Computed values

Compound  Space group  Case  observed  Method  Remark  Result
tetragonal Hg2GeSiAs4  #82  -  -  r2SCAN+rVV10  -  density 6.82 g/cm³; energy above competing phases 47 meV/atom; cohesive energy 2.84 eV/atom
Ga27As25N2  P1  -  -  r2SCAN  -  shear modulus 49 GPa; Young's modulus 121 GPa
full-Heusler LiRhGa2  -  (111) slab, slab: large  -  BEEF-vdW, on RPBE's structures  -  adsorption energy of C by BEEF-vdW 3.369 eV; adsorption energy of CH3 by BEEF-vdW 0.51 eV; adsorption energy of C less that of CH3 by BEEF-vdW 2.86 eV
tetragonal Sc2BC2  #139  -  -  r2SCAN+rVV10  -  density 3.52 g/cm³; energy above competing phases -21 meV/atom; cohesive energy 6.75 eV/atom; states at Fermi level 0.34 per eV per atom
CaBe2Ge2-type LaIr2Si2  -  -  -  r2SCAN  -  shear modulus 70 GPa; Young's modulus 186 GPa
monoclinic Ca2FeSbO6  #14  (001) slab  -  r2SCAN+U  -  surface energy 1.4 J/m2
tetragonal Nb4NiSi  #124  (101) slab, NM calculation  -  r2SCAN  -  work function 4.0 eV
hexagonal BaMo3Se3  #176  -  -  r2SCAN  -  bulk modulus 60 GPa
Pb3CoSn12Te16  R3m  (10-11) surface  -  r2SCAN+rVV10  -  surface energy 0.5 J/m2
orthorhombic PrTiN2  #59  -  -  r2SCAN  -  density 6.57 g/cm³; energy above competing phases 46 meV/atom; states at Fermi level 0.37 per eV per atom
Sc6Sn2O  P-3m1  -  -  r2SCAN+rVV10  the magnetic order is undecided  net magnetic moment 0.5 μB/atom
Na2NbI6  R-3  -  -  r2SCAN+rVV10  -  elongation of the equilibrium shape 1; flatness of the equilibrium shape 1.89; share of the equilibrium shape on its main form of face 34 %; mean surface energy of the equilibrium shape 0.16 J/m²; formation energy of a 5 nm particle -0.887 eV per atom; sphericity of the equilibrium shape 0.87
cubic double perovskite Ba2ZnWO6  -  -  volume = 13.37 Å³/atom (diffraction)  HSE06  -  volume 13 Å³/atom
orthorhombic SrMgSi  #62  -  -  r2SCAN  -  net magnetic moment 0.0 μB/atom
cubic ReIrGa2  #225  -  -  r2SCAN  with most of the surface rearranged  elongation of the equilibrium shape 1; flatness of the equilibrium shape 1; share of the equilibrium shape on its main form of face 50 %; mean surface energy of the equilibrium shape 1.458 J/m²; formation energy of a 5 nm particle 0.151 eV per atom; sphericity of the equilibrium shape 0.96
orthorhombic Tl2ErCl5  #62  (111) slab  -  r2SCAN+rVV10  perhaps lowered by a distortion  surface energy 0.3 J/m2
triclinic SrMgCo(PO4)2  #2  -  -  r2SCAN+U  -  shear modulus 41 GPa; Young's modulus 106 GPa
monoclinic ZnBe2Se3  #9  -  -  HSE06  -  formation energy -0.9 eV/atom
orthorhombic ordered CdSe0.75S0.25  #31  Ag atom occupying a Cd lattice site  -  the study of a defect (r2SCAN+rVV10, along one configuration coordinate)  -  width of the defect's emission band at half its height, at 300 K 0.24 eV; defect's Huang-Rhys factor 9.0
monoclinic TiNb2C2  #15  (10-1) slab  -  RPBE  -  adsorption energy of O by RPBE -2.603 eV
MnRuAs4  P21212  -  -  r2SCAN  -  volume 17 Å³/atom
LaNiSn2  Cmcm  -  -  r2SCAN+rVV10  -  bulk modulus 86 GPa
WC-type VN  #187  Cl interstitial  -  r2SCAN  -  binding energy of one added Cl atom -11.56 eV; volume that one added Cl atom takes up 21.8 Å³; change of the cell's net moment with one Cl atom added 0.00 μB
CuAu-ordered GaAs0.5P0.5  #115  -  -  r2SCAN  -  formation energy -0.5 eV/atom